## YAM (yttrium aluminium monoclinic), start: r²SCAN
G₀W₀@r²SCAN results
G0W0-corrected r2SCAN minimum direct band gap: 6.86 eV
energy difference between the lowest direct and fundamental quasiparticle gaps (G₀W₀, r²SCAN starting point): 0.02 eV

## Ba2HfS4 (I4/mmm, tetragonal), start: r²SCAN
G₀W₀@r²SCAN results
G0W0-corrected r2SCAN minimum direct band gap: 2.28 eV
energy difference between the lowest direct and fundamental quasiparticle gaps (G₀W₀, r²SCAN starting point): 0.21 eV

## Li2BaSnS4 (I-42m, tetragonal), start: r²SCAN
G₀W₀@r²SCAN results
G0W0-corrected r2SCAN minimum direct band gap: 4.33 eV
energy difference between the lowest direct and fundamental quasiparticle gaps (G₀W₀, r²SCAN starting point): 0.00 eV
experiment: band gap 3.07 eV (powder)

## BaAu2O4 (I41/a, tetragonal), start: r²SCAN
G₀W₀@r²SCAN results
G0W0-corrected r2SCAN minimum direct band gap: 3.19 eV
energy difference between the lowest direct and fundamental quasiparticle gaps (G₀W₀, r²SCAN starting point): 0.03 eV

## hexaindium heptasulfide (In6S7) (P21/m, monoclinic), start: r²SCAN
G₀W₀@r²SCAN results
G0W0-corrected r2SCAN minimum direct band gap: 0.92 eV
energy difference between the lowest direct and fundamental quasiparticle gaps (G₀W₀, r²SCAN starting point): 0.00 eV
experiment: band gap 0.64 eV (single crystal, electrical conductivity and Hall coefficient against temperature)

## calcium triphosphide (CaP3) (C2/m, monoclinic), start: r²SCAN
G₀W₀@r²SCAN results
G0W0-corrected r2SCAN minimum direct band gap: 0.97 eV
energy difference between the lowest direct and fundamental quasiparticle gaps (G₀W₀, r²SCAN starting point): 0.11 eV

## α-niobium(IV) oxide (I41/a, tetragonal), start: r²SCAN
G₀W₀@r²SCAN results
G0W0-corrected r2SCAN minimum direct band gap: 1.39 eV
energy difference between the lowest direct and fundamental quasiparticle gaps (G₀W₀, r²SCAN starting point): 0.14 eV

## CsTbMgTe3 (Cmcm, orthorhombic), start: r²SCAN
G₀W₀@r²SCAN results
remark: 4f levels left out
G0W0-corrected r2SCAN minimum direct band gap: 3.32 eV
energy difference between the lowest direct and fundamental quasiparticle gaps (G₀W₀, r²SCAN starting point): 0.08 eV

## BaCuSiTe3 (Pc, monoclinic), start: r²SCAN
G₀W₀@r²SCAN results
G0W0-corrected r2SCAN minimum direct band gap: 2.31 eV
energy difference between the lowest direct and fundamental quasiparticle gaps (G₀W₀, r²SCAN starting point): 0.11 eV

## DyHI2 (P63/mmc), start: r²SCAN
G₀W₀@r²SCAN results
remark: 4f levels left out
G0W0-corrected r2SCAN minimum direct band gap: 4.70 eV
energy difference between the lowest direct and fundamental quasiparticle gaps (G₀W₀, r²SCAN starting point): 0.26 eV

## 3C-carborundum (F-43m, cubic), start: r²SCAN
G₀W₀@r²SCAN results
G0W0-corrected r2SCAN minimum direct band gap: 6.02 eV
energy difference between the lowest direct and fundamental quasiparticle gaps (G₀W₀, r²SCAN starting point): 3.45 eV
experiment: smallest direct gap 6.0 eV (cubic, 300 K)

## dreyerite (bismuth vanadium tetraoxide), start: r²SCAN
G₀W₀@r²SCAN results
G0W0-corrected r2SCAN minimum direct band gap: 4.30 eV
energy difference between the lowest direct and fundamental quasiparticle gaps (G₀W₀, r²SCAN starting point): 0.00 eV